Task: estimate the DFT (PBE) result for a sheet of MnNiP₂S₆ (+2% uniaxial strain along the shortest lattice vector, other dimensions fixed).
Answer: largest local spin magnetic moment μ_spin 4.308 μ_B, energy relative to the unstrained structure 2.498 meV atom⁻¹ and uniaxial stress (tension positive) 1.350 N/m

Task: estimate the r2SCAN meta-GGA result for AgMg2GaSe4 (space group Pmn21) (+2.4% biaxial strain in the (010) plane).
Answer: cell parameter a 8.658 Å, cell parameter along the b axis 6.926 Å, unit-cell edge length c 6.983 Å, mass per unit volume 4.300 g/cm3, average nearest-neighbor distance 2.496 Å and shortest Mg nearest-neighbour distance 2.581 Å

Task: estimate the PET-OMAD-S (machine-learned potential) result for In₂AlAs₃ (space group #164).
Answer: bulk modulus B 69 GPa

Task: estimate the rigid-ion Morse (force field) result for MnNiTi₂O₆ (space group #146) (applied [11-20]–[0001] shear of +3.38%).
Answer: energy relative to the unstrained structure 2.087 meV atom⁻¹ and σ_shear 1.828 GPa

Task: estimate the HSE06@PBE result for W2S3Se (space group P3m1) (-0.5% biaxial strain in the (0001) plane).
Answer: computed band gap E_g 1.28 eV

Task: estimate the PET-OMat-S (machine-learned potential) result for InGa₂N₂Sb (space group #119).
Answer: volume 18.4 Å3/atom

Q: What does PET-OMat-S (machine-learned potential) give for Pt3AlPb2I2 (space group Imm2) (remark: doubtful: it includes the strain energy of another functional's geometry)?
A: The formation enthalpy is -0.20 eV atom⁻¹.

Experimentally, MgS (Fm-3m) has a volume of 17.61 Å³/atom (diffraction).
Q: What does revPBE give for rock-salt MgS (space group #225)?
A: The volume is 18.3 Å3/atom.

Task: estimate the r2SCAN+rVV10 result for PtWSe₂Te₂ (space group #6).
Answer: formation enthalpy -0.20 eV atom⁻¹

Q: What does r2SCAN meta-GGA give for HfW₂ZrSi₄ (space group #6)?
A: The volume is 15.7 Å3/atom.

Task: estimate the DFT (PBE) result for AlNO₄ (space group #152).
Answer: electron effective mass m* 0.58 m₀

Task: estimate the AM05 result for KBaI2Br (space group P4/mmm).
Answer: computed smallest valence-to-conduction band gap at the same k-point 3.592 eV

Q: What does DFT (PBEsol) give for V₆CoNi (space group #200) (+3% strain along the [001] axis, no transverse cell relaxation)?
A: The average nearest-neighbor distance is 2.377 Å, the shortest Ni nearest-neighbour distance is 2.576 Å and the maximum first-shell bond length around nickel is 2.634 Å.

Q: What does DFT (PBEsol) give for HfZr₂O₆ (space group #5)?
A: The softest optical mode frequency at q = 0 (negative if unstable) is 23.21 cm^-1, the average ε_∞ is 2.798 and the directionally averaged long-wavelength refractive index is 1.673.

Q: What does DFT (PBEsol) give for TaNbMo₃ (space group #8) (-1% uniaxial strain parallel to [010])?
A: The maximum first-shell bond length around tantalum is 3.217 Å and the average strain perpendicular to the loading direction is 0.285 %.

Q: What does r2SCAN meta-GGA give for Cs₂TaNbO₆ (space group #123)?
A: The electron effective mass m* is 0.45 m₀.

Task: estimate the BLYP result for Mg5Hg3S4Se4 (space group R3m) (remark: doubtful: the gap is so narrow that the bands may be crossed or inverted).
Answer: computed band gap E_g 0.06 eV

Task: estimate the DFT (PBE) result for delafossite PdCoO₂ (space group #166).
Answer: Fermi velocity averaged over the Fermi surface 4.256 10⁵ m/s

Q: What does SevenNet-0 (machine-learned potential) give for CsCl-type IrGa (space group #221) (at the lattice parameters of IrAl)?
A: The bulk modulus B is 252 GPa.

Task: estimate the r2SCAN meta-GGA result for L12 TaRh₃ (space group #221).
Answer: electronic DOS in a window of about ±0.2 eV centered on the Fermi energy 0.491 states/eV per atom and Fermi velocity averaged over the Fermi surface 5.584 10⁵ m/s

Q: What does GFN1-xTB (tight binding) give for Al₅P₄Bi (space group #82)?
A: The bulk modulus B is 59 GPa.

Q: What does MACE-MPA-0 (machine-learned potential) give for HfSiC₂ (space group #156)?
A: The formation enthalpy is -0.03 eV atom⁻¹.

Task: estimate the DFT (PBEsol) result for Cd5ZnS6 (space group P3m1) (+1% biaxial strain in the (0001) plane) (remark: without LO-TO splitting).
Answer: highest-frequency Γ mode without LO–TO splitting 317 cm^-1

Task: estimate the BLYP result for a sheet of TaS₂ (strained +3.2% along both in-plane axes) (remark: without LO-TO splitting).
Answer: highest-frequency Γ mode without LO–TO splitting 333 cm^-1

Task: estimate the optB88-vdW result for Li2NbBiO6 (space group R3) (+4.5% biaxial strain in the (0001) plane) (remark: doubtful).
Answer: electron effective mass m* 0.72 m₀

Task: estimate the PET-OMAD-S (machine-learned potential) result for ZnInAlO₄ (space group #74) (applied [100]–[001] shear of +3.38%).
Answer: energy relative to the unstrained structure 4.004 meV atom⁻¹ and σ_shear 3.277 GPa

Q: What does WC give for PbSrTi₂O₆ (space group #99) (-3% uniaxial strain parallel to [110]) (remark: doubtful)?
A: The direction-averaged hole mass m_h (harmonic mean) is 1.450 m₀.

Task: estimate the DFT (PBE) result for Ag₅CuSn₂ (space group #6) (+2% strain along the [010] axis, no transverse cell relaxation).
Answer: electronic DOS in a window of about ±0.4 eV centered on the Fermi energy 0.271 states/eV per atom

Q: What does DFT (PBEsol) give for Ni₂NH (space group #115)?
A: The volume is 8.1 Å3/atom.

Task: estimate the SevenNet-0+D3(BJ) (machine-learned potential) result for RbLiS2 (space group P3m1) (remark: without LO-TO splitting).
Answer: highest-frequency Γ mode without LO–TO splitting 506 cm^-1

Task: estimate the r2SCAN meta-GGA result for cubic BaZrO3 (space group Pm-3m) (remark: doubtful).
Answer: direction-averaged hole mass m_h (harmonic mean) 1.221 m₀

In the lab, ZnIn2Se4 (I-4) shows a volume of 26.60 Å³/atom (diffraction).
Task: estimate the PBE+D4 result for defect chalcopyrite ZnIn₂Se₄.
Answer: volume 26.9 Å3/atom